compound; symmetry; case; functional; remark; result; measured
ReFe2Ni; P4/mmm; under 2.5 GPa pressure; LDA (VWN); -; "density of states N(E) averaged over approximately E_F ± 0.2 eV 1.248 states/eV per atom; average Fermi velocity 2.543 10⁵ m/s; spin polarization near E_F 13.02 %; highest spin magnetic moment among all atomic sites 0.968 μ_B"; -
V5Mg; Cmmm; at the lattice parameters of V5Al; HSE; -; density of states N(E) averaged over approximately E_F ± 0.2 eV 0.658 states/eV per atom; -
Ti3Ir2Ga3; P-62m; -; LDA (VWN); -; density of states N(E) averaged over approximately E_F ± 0.2 eV 0.439 states/eV per atom; -
Mg2Er; Fd-3m; -; HSE12s; -; "density of states N(E) averaged over approximately E_F ± 0.2 eV 0.793 states/eV per atom; spin polarization near E_F 31.21 %; highest spin magnetic moment among all atomic sites 3.198 μ_B"; Mg2Er (P63/mmc): ordered moment = 7.6 μB (for Er, 3.7 K, neutron powder diffraction)
Zr2N2Te; P63/mmc; (0001) in-plane biaxial strain of +2%, no out-of-plane cell relaxation; HSE; -; "density of states N(E) averaged over approximately E_F ± 0.2 eV 0.044 states/eV per atom; E_strain 13.93 meV atom⁻¹; mean biaxial stress (tension positive) 6.415 GPa"; -
YRhNi; Imma; -; r²SCAN+rVV10; -; density of states N(E) averaged over approximately E_F ± 0.2 eV 0.839 states/eV per atom; -
AgAl5; P1; at the lattice parameters of MgAl5; AM05; doubtful; density of states N(E) averaged over approximately E_F ± 0.2 eV 0.415 states/eV per atom; -
BaMg2Cu2; I4/mmm; -; HSE12s; -; density of states N(E) averaged over approximately E_F ± 0.2 eV 0.479 states/eV per atom; -